First-principles data

rhombohedral GaCo₃Sc₂ [R3̄m] by r2SCAN meta-GGA -> cell volume per atom 13.9 Å³/atom
monoclinic InLa₂NaTe₄ [P2/m] by DFT (PBEsol) -> cell volume per atom 34.6 Å³/atom
Hf2WRu [P4/mmm] by DFT (PBEsol) -> cell volume per atom 17.2 Å³/atom
trigonal PtHfSSe₃ [P3m1] by optB88-vdW -> cell volume per atom 23.6 Å³/atom
cubic Si [Ia3̄], biaxially strained by -1.6% in the (001) plane by r2SCAN meta-GGA -> cell volume per atom 17.9 Å³/atom [experimental value: unstrained Si (Ia-3): volume 18.26 Å³/atom (diffraction)]
monoclinic In₂S₃ [C2/m] by optB88-vdW -> cell volume per atom 23.9 Å³/atom [experimental value: In2S3 (R-3c): volume 21.83 Å³/atom (diffraction)]
trigonal Pb₃Sn₃Si₂ [P3m1], biaxially strained by +1% in the (0001) plane by PET-OMat-S (machine-learned potential) -> cell volume per atom 35.0 Å³/atom
hexagonal Ti₃Zr₃Ge₂P [P6̄2m] by r²SCAN+SOC -> cell volume per atom 17.5 Å³/atom
L12 InPt₃ by vdW-DF -> cell volume per atom 17.6 Å³/atom [experimental value: volume 15.86 Å³/atom (diffraction)]
tetragonal RuMo₂Nb₃ [P4/mmm] by DFT (PBEsol) -> cell volume per atom 16.0 Å³/atom
cubic AlKCs₂H₆ [Fm3̄m] by PET-OMAD-S (machine-learned potential) -> cell volume per atom 16.6 Å³/atom
tetragonal SnCaSe₂ [P4/mmm] by OFR2 -> cell volume per atom 26.0 Å³/atom
rhombohedral MoTi₄ [R3̄m] by SCAN+rVV10 -> cell volume per atom 16.5 Å³/atom
orthorhombic Cd₃MgTe₄ [Amm2] by PET-OMat-S (machine-learned potential) -> cell volume per atom 35.9 Å³/atom
monoclinic Ga₃AlLa₄ [Cm], biaxially strained by +2% in the (001) plane by DFT (PBEsol) -> cell volume per atom 27.5 Å³/atom
cubic AlOsMoLi [F4̄3m], biaxially strained by -2.4% in the (001) plane by PET-OMat-S (machine-learned potential) -> cell volume per atom 13.7 Å³/atom
tetragonal Rh₃Hf₂Y [P4/mmm] by r2SCAN meta-GGA -> cell volume per atom 18.3 Å³/atom
rock-salt ScN [Fm3̄m] by r2SCAN meta-GGA -> cell volume per atom 11.4 Å³/atom [experimental value: volume 10.94 Å³/atom (diffraction)]
tetragonal Zn₂Mg₃O₅ [I4/mmm] by DFT (PBEsol) -> cell volume per atom 9.5 Å³/atom
Cu3In3SiSe8 [P-4] by HSE06 hybrid DFT -> cell volume per atom 25.1 Å³/atom
cotunnite-type MgH₂ by PET-OMAD-S (machine-learned potential) -> cell volume per atom 8.1 Å³/atom [experimental value: MgH2 (P42/mnm): volume 10.27 Å³/atom (diffraction)]
tetragonal AlReSi [I4mm] by DFT (PBEsol) -> cell volume per atom 13.4 Å³/atom
trigonal SnGe₃C₂ [P3m1], at 7.5 GPa by DFT-LDA -> cell volume per atom 15.7 Å³/atom
orthorhombic MnTi₃ [Immm], at 3 GPa by r2SCAN meta-GGA -> cell volume per atom 14.8 Å³/atom